Calculated properties

| formula | space group | system | functional | remark | result | lab value |
|---|---|---|---|---|---|---|
| (103)-oriented tetragonal Mg7Au2In surface | I4/mmm, No. 139 | - | r2SCAN meta-GGA | - | surface energy 0.82 J/m² | - |
| monoclinic La24LuGa7O48 | Cm, No. 8 | - | r²SCANh | - | density 6.24 g/cm³; energy above competing phases 12 meV/atom | - |
| orthorhombic Y2GaP | Cmcm, No. 63 | - | HSE06 hybrid DFT | - | magnetic moment 0.00 μB per atom | - |
| triclinic ordered Cs0.75K0.25EuMo2O8 | P1, No. 1 | - | HSE06 hybrid DFT | the magnetic order is undecided | magnetic moment 0.25 μB per atom | - |
| (0001)-oriented hexagonal ZrTi2 surface | P6/mmm, No. 191 | - | DFT-LDA | - | surface energy 2.21 J/m² | - |
| Rb2CO3 | P21/c | (001) surface | r²SCAN+rVV10 | - | surface energy 0.35 J/m² | - |
| tetragonal Ta2Te | P4/nmm, No. 129 | - | r²SCAN+rVV10 | - | bulk modulus 73 GPa | - |
| (112)-oriented orthorhombic Cu2ZnSiTe2S2 surface | Fmm2, No. 42 | - | r²SCAN+rVV10 | - | surface energy 0.52 J/m² | - |
| Sc5Sb3S | P63/mcm | - | r2SCAN meta-GGA | - | formation energy -1.28 eV per atom | - |
| (20-1)-oriented monoclinic SrP3 surface | C2/m, No. 12 | - | r2SCAN meta-GGA | - | surface energy 0.54 J/m² | - |
| (10-14)-oriented rhombohedral Hf2CN surface | R-3m, No. 166 | - | r2SCAN meta-GGA | - | adsorption energy of O by r2SCAN -0.171 eV | - |
| tetragonal Th2Au | I4/mcm, No. 140 | - | r²SCAN+rVV10 | - | volume 27.5 Å³ per atom | volume = 27.79 Å³/atom (diffraction) |
| monoclinic BaBi2O4 | C2/m, No. 12 | - | G0W0@r²SCAN | - | theoretical band gap by G0W0 4.18 eV | - |
| La3GaSe6 | Cmc21 | - | HSE06 hybrid DFT | - | theoretical least direct gap 2.53 eV | - |
| orthorhombic V3PN | Cmcm, No. 63 | - | r2SCAN meta-GGA | - | volume 11.0 Å³ per atom | - |
| cubic Ti4Fe2O | Fd-3m, No. 227 | - | HSE06 hybrid DFT | - | magnetic moment 0.20 μB per atom | - |
| Pb5HfTi4O15 | Cm | neutral O vacancy, O-rich | r²SCAN+U | - | formation energy 5.41 eV | - |
| monoclinic CuCrAs2S6 | C2, No. 5 | - | r²SCAN+rVV10 | - | formation energy -0.28 eV per atom | - |
| cubic ordered In0.25Al0.75Sb | P-43m, No. 215 | - | r²SCAN+rVV10 | - | elongation of the equilibrium shape 1; flatness of the equilibrium shape 1; mean surface energy of the equilibrium shape 0.72 J/m²; formation energy of a 5 nm particle -0.047 eV per atom; sphericity of the equilibrium shape 0.93 | - |
| monoclinic La5Ga | C2/m, No. 12 | - | r2SCAN meta-GGA | - | bulk modulus 28 GPa | - |
| monoclinic BaBi4O9 | P2/c, No. 13 | - | r2SCAN meta-GGA | - | density 8.34 g/cm³; energy above competing phases 72 meV/atom; cohesive energy 3.98 eV/atom | - |
| GaHf23N12 | Pmm2 | - | DFT (PBEsol) | - | density 13.30 g/cm³; energy above competing phases 115 meV/atom; states at Fermi level 0.43 per eV per atom | - |
| Sc5Te8 | C2/m | (11-1) surface | r2SCAN meta-GGA | - | adsorption energy of whole NH3 in r2SCAN -1.19 eV | - |
| (001)-oriented orthorhombic ordered Cu3Sn0.5Ge0.5 surface | Pmm2, No. 25 | - | r2SCAN meta-GGA | - | surface energy 0.98 J/m² | - |